monoclinic Cu1 Nb1 O5 Zr1 [P2₁/c], non-spin-polarized by r2SCAN+rVV10 -> volume per atom 11.9 Å³ per atom
tetragonal Au3 Mn2 [I4/mmm] by r2SCAN+rVV10 -> density ρ 14.21 g/cm3, atomisation energy per atom 3.99 eV per atom, total density of states (TDOS) at E_F 0.264 per eV per atom
Fe4Co4C [I4/mmm] by DFT-r2SCAN -> bulk modulus B 176 GPa
Sr2ZnO2(SeO4) [P1] by DFT-r2SCAN -> volume per atom 14.7 Å³ per atom
Y4TiF16 [P21] by DFT-HSE06 -> calculated electronic band gap 6.85 eV
cubic O7 Tb2 Tc2 [Fd3̄m] by DFT-HSE06 (remark: 4f levels left out) -> calculated electronic band gap 2.86 eV
triclinic Bi5 Fe3 O12 [P1] by r2SCAN+rVV10 -> formation enthalpy -1.41 eV per atom
tetragonal B2 Be3 Si1 [I4̄2d] by DFT-r2SCAN -> bulk modulus B 163 GPa
trigonal Ag3 Hf1 In1 O5 [P31m] by DFT-r2SCAN -> calculated electronic band gap 0.92 eV
ZrTi3CrMn3Fe4 [Cm], (001) surface by DFT-r2SCAN -> surface formation energy 2.49 J m-2
hexagonal Se5 V3 [P6₃/mmc] by r2SCAN+rVV10 (remark: the magnetic order is undecided) -> total magnetic moment per atom 0.62 Bohr magnetons per atom
tetragonal pentaniobium trisilicide [I4/mcm], compare: mixture by RPBE -> RPBE equilibrium volume 16.47 Å³ per atom, ΔE_f (RPBE) -0.673 eV per atom [experimental value: volume = 16.03 Å³/atom (diffraction), formation enthalpy = -486 kJ/mol (298 K)]
monoclinic phosphorus(V) sulfide [C2] by r2SCAN+rVV10 -> modulus of rigidity 14 GPa, elastic modulus 33 GPa
tetragonal Be1 N2 Ti1 [P4̄m2] by the RPA on formation and cohesion (on r2SCAN's orbitals) (remark: from hcp Ti) -> E_f (RPA) -1.17 eV per atom
triclinic Be2 Cu2 O5 [P1] by DFT-r2SCAN -> formation enthalpy -1.61 eV per atom
rhombohedral ordered BaTe₀.₂S₀.₈ [R3̄m], compare: mixture by LDA against the same mixture relaxed again -> E(compound) − E(competing-phase mixture) in DFT-LDA 17 meV per atom
monoclinic diboron trioxide [Cc] by DFT-HSE06 -> calculated direct band gap 10.29 eV
monoclinic Ir1 Lu1 O4 [P2₁/c] by DFT-r2SCAN -> volume per atom 11.7 Å³ per atom
BiGaO3 [Pnma], (120) surface by DFT-r2SCAN -> VBM depth below vacuum 5.90 eV
triclinic Co1 N4 Nb1 Sr3 [P1̄] by DFT-r2SCAN -> density ρ 4.79 g/cm3, signed distance to the hull of all other phases (positive above) 53 meV per atom, atomisation energy per atom 4.97 eV per atom, total density of states (TDOS) at E_F 0.06 per eV per atom
Ti6Co2AuC6 [Cmme] by DFT-r2SCAN (remark: the magnetic order is undecided) -> total magnetic moment per atom 0.00 Bohr magnetons per atom
hexagonal Cu2 Pd1 Sb2 [P6₃/mmc] by r2SCAN+rVV10 -> formation enthalpy -0.16 eV per atom
trigonal Cd1 Sb2 Se1 Sn1 Zn1(101̄0) slab [P3m1] by r2SCAN+rVV10 -> surface formation energy 0.55 J m-2
1T-VS2 [P-3m1] by r2SCAN+D4 -> bulk modulus B 41 GPa